Simulation summary

In experiments on CuAl2 (I4/mcm), the volume is 14.96 Å³/atom (diffraction). GGA-PBE predicts that fluorite-type CuAl2 in Fm-3m, cubic has a cell volume per atom of 16.2 Å³/atom.
rev-vdW-DF2 gives ordered Mg0.25Cd0.25Zn0.5O in P4mm, tetragonal a cell volume per atom of 11.7 Å³/atom.
GGA-PBE gives PtSmSi3 in I4mm, tetragonal (-0.5% biaxial strain in the (001) plane) a cell volume per atom of 17.9 Å³/atom.
GGA-PBE predicts that PdRb2Te2 in Immm, orthorhombic has a cell volume per atom of 37.1 Å³/atom.